{"compound": "BeCdSSe", "space_group": "P3m1, trigonal", "method": "MACE-MPA-0 (machine-learned potential)", "bulk modulus K [GPa]": 58}
{"compound": "Au2Bi", "space_group": "Fd-3m", "system": "at 2 GPa", "method": "DFT (PBEsol)", "bulk modulus K [GPa]": 134}
{"compound": "BaPb2As2", "space_group": "P-3m1, trigonal", "method": "PET-OMAD-S (machine-learned potential)", "bulk modulus K [GPa]": 34}
{"compound": "ZnCu", "space_group": "P63/mmc", "method": "DFT (PBEsol)", "bulk modulus K [GPa]": 134, "experiment": "ZnCu (Pm-3m): bulk modulus 116.2 GPa (from measured elastic constants)"}
{"compound": "TaNbSi", "space_group": "P3m1, trigonal", "method": "PET-OMAD-S (machine-learned potential)", "bulk modulus K [GPa]": 167}
{"compound": "ordered Zr0.25Ti0.75N", "space_group": "Pm-3m, cubic", "method": "PET-OMAD-S (machine-learned potential)", "bulk modulus K [GPa]": 252}
{"compound": "B1 strontium oxide", "system": "under an applied pressure of 12 GPa", "method": "PET-OMAD-S (machine-learned potential)", "bulk modulus K [GPa]": 130, "experiment": "SrO (Fm-3m) at ambient pressure: bulk modulus 91.2 GPa"}
{"compound": "rock-salt strontium sulfide", "space_group": "Fm-3m, cubic", "system": "under an applied pressure of 3 GPa", "method": "DFT (PBEsol)", "bulk modulus K [GPa]": 66, "experiment": "SrS (Fm-3m) at ambient pressure: bulk modulus 58 GPa"}
{"compound": "MgCdGe2O6", "space_group": "R3", "method": "PET-OMAD-S (machine-learned potential)", "bulk modulus K [GPa]": 164}
{"compound": "ordered Mg0.5Zn0.5O", "space_group": "P3m1, trigonal", "method": "DFT (PBEsol)", "bulk modulus K [GPa]": 133}
{"compound": "zinc-blende aluminum phosphide", "space_group": "F-43m, cubic", "method": "DFT (PBE)", "bulk modulus K [GPa]": 83, "experiment": "bulk modulus 95 GPa"}
{"compound": "Na3As-type sodium antimonide", "method": "DFT (PBEsol)", "bulk modulus K [GPa]": 20}
{"compound": "CaCuN", "space_group": "P63/mmc", "method": "PET-MAD-S 1.6 (machine-learned potential)", "bulk modulus K [GPa]": 112}
{"compound": "Sn7Ge", "space_group": "P-43m", "method": "PET-OMAD-S (machine-learned potential)", "bulk modulus K [GPa]": 40}
{"compound": "chalcopyrite Al0.5Ga0.5N", "method": "DFT (PBEsol)", "bulk modulus K [GPa]": 194}
{"compound": "perovskite potassium magnesium hydride", "system": "-0.75% [111] uniaxial strain", "method": "DFT (PBEsol)", "bulk modulus K [GPa]": 38}
{"compound": "GaAlBP3", "space_group": "P3m1, trigonal", "method": "PET-OMAD-S (machine-learned potential)", "bulk modulus K [GPa]": 97}
{"compound": "ordered Nb0.5Ta0.5Mo", "space_group": "Fm-3m, cubic", "method": "DFT (PBEsol)", "bulk modulus K [GPa]": 241}
{"compound": "hcp magnesium", "space_group": "P6_3/mmc, hexagonal", "system": "under an applied pressure of 2 GPa", "method": "DFT (PBE)", "bulk modulus K [GPa]": 44, "experiment": "Mg (P63/mmc) at ambient pressure: bulk modulus 34 GPa (polycrystal, 298 K, approximate)"}
{"compound": "TiTaCu2", "space_group": "Pmmm, orthorhombic", "method": "PET-OMat-S (machine-learned potential)", "bulk modulus K [GPa]": 140}
{"compound": "InAl2P2As", "space_group": "P3m1, trigonal", "method": "GFN1-xTB (tight binding)", "bulk modulus K [GPa]": 66}
{"compound": "Al4P3N", "space_group": "P-43m, cubic", "method": "DFT (PBEsol)", "bulk modulus K [GPa]": 104}
{"compound": "Heusler LiIrGa2", "method": "PET-OMAD-S (machine-learned potential)", "bulk modulus K [GPa]": 128}
{"compound": "HfZrCN", "space_group": "P3m1, trigonal", "method": "DFT (PBEsol)", "bulk modulus K [GPa]": 249}
{"compound": "half-Heusler yttrium palladium bismuthide", "space_group": "F-43m, cubic", "method": "DFT (PBEsol)", "bulk modulus K [GPa]": 88}
{"compound": "Mg8PbGe3", "space_group": "Pm-3m, cubic", "method": "PET-OMAD-S (machine-learned potential)", "bulk modulus K [GPa]": 46}
{"compound": "ordered Mg0.25Zn0.75O", "space_group": "Cm, monoclinic", "method": "DFT (PBEsol)", "bulk modulus K [GPa]": 139}
{"compound": "ordered Sc0.5In0.5N", "space_group": "R-3m, rhombohedral", "method": "DFT (PBEsol)", "bulk modulus K [GPa]": 197}
{"compound": "zinc-blende GaAs", "space_group": "F-43m", "system": "+4.5% biaxial strain in the (001) plane", "method": "DFT (PBEsol)", "bulk modulus K [GPa]": 55, "experiment": "unstrained GaAs (zincblende, F-43m): bulk modulus 74.8 GPa"}
{"compound": "MgSr", "space_group": "Pm-3m, cubic", "method": "DFT (PBEsol)", "bulk modulus K [GPa]": 21}
{"compound": "AlRu", "space_group": "P63/mmc", "method": "DFT (r2SCAN)", "bulk modulus K [GPa]": 208, "experiment": "AlRu (Pm-3m): bulk modulus 208 GPa (polycrystal, experimental column of Table 8)"}
{"compound": "rock-salt RbH", "space_group": "Fm-3m", "method": "DFT (PBE)", "bulk modulus K [GPa]": 11, "experiment": "bulk modulus 10 GPa (powder, high-pressure X-ray diffraction)"}